Measurements on SSeW (R3m) find an optical gap of 1.84 eV (film, 1 layer, photoluminescence band centre). SSeW [No. 160] was studied in DFT (LDA), where its computed band gap equals 0.80 eV. Experimentally, unstrained SiC (P63mc) has a volume of 10.34 Å³/atom (diffraction). Within PET-OMAD-S (machine-learned potential), 2H-SiC [P63mc] (+2% biaxial strain in the (0001) plane) is found to have a volume of 10.7 Å³ per atom. Within SCAN, W₂CrMoO₁₂ (tungsten chromium molybdenum oxide) [No. 44] (remark: doubtful: it includes the strain energy of another functional's geometry) is found to have a formation energy of -1.98 eV per atom. Al₂As₃Ga₂P [No. 115] (+1% equibiaxial strain in (001)) was studied in DFT-r2SCAN, where its volume equals 22.4 Å³ per atom. Measurements on unstrained GaN (P63mc) find a volume of 11.52 Å³/atom (diffraction). Within PET-OMAD-S+D3(BJ) (machine-learned potential), wurtzite gallium nitride (+1.6% equibiaxial strain in (10-10)) is found to have a volume of 11.4 Å³ per atom. Within r2SCAN+SOC, a nanosheet of Cl₂PSbSn₂ (remark: doubtful) is found to have an ionization potential of 5.32 eV. Within revTPSS, HfTi2VO8 [Pmmm] (remark: doubtful: it includes the strain energy of another functional's geometry) is found to have a formation energy of -2.90 eV per atom. TiMoN₂ (titanium molybdenum nitride) [No. 187] (+1.6% equibiaxial strain in (0001)) was studied in DFT-PBEsol, where its density of states within about 0.2 eV of the Fermi level equals 0.379 states/eV per atom, its mean Fermi velocity equals 1.988 10⁵ m/s, its energy relative to the unstrained cell equals 11.29 meV/atom and its mean in-plane stress, positive in tension equals 11.50 GPa. Within DFT-PBEsol, Pd3PtGe2Si2 [Pm] (+1% uniaxial strain along [100]) is found to have a longest distance from Ge to its first shell of neighbours of 2.907 Å and a mean transverse strain of -0.398 %. Zr₂VW₃ intermetallic [No. 65] (same cell size and shape as Ta₂VW₃) was studied in DFT-PBE, where its density of states within about 0.2 eV of the Fermi level equals 1.010 states/eV per atom. A nanosheet of gallium telluride was studied in rSCAN, where its ionization potential equals 5.60 eV. Within rev-vdW-DF2, Na2TiMoO6 [R3] (+1.5% biaxial strain in the (0001) plane) (remark: doubtful) is found to have a hole mass (harmonic mean over directions) of 2.504 m_e. TiSn₃O₈ (titanium tin oxide) [No. 21] was studied in DFT-PBE, where its volume equals 13.7 Å³ per atom. AlC₄SiTi₆ [No. 187] (+3% (0001) biaxial strain, out-of-plane dimension fixed) was studied in DFT-r2SCAN (remark: doubtful: the average over energy may be far from the value at the Fermi level itself, and can even change the other way), where its density of states within about 0.4 eV of the Fermi level equals 0.308 states/eV per atom. When GaInO3 (β-Ga2O3 type, C2/m) is measured, the band gap is 3.3 eV (approximate). Within DFT (LDA), GaInO3 [Cm] is found to have a computed band gap of 1.15 eV. Within DFT-PBEsol, Y₂ZnZrO₆ (yttrium zinc zirconium oxide) [No. 14] (remark: doubtful) is found to have a hole mass (harmonic mean over directions) of 1.195 m_e.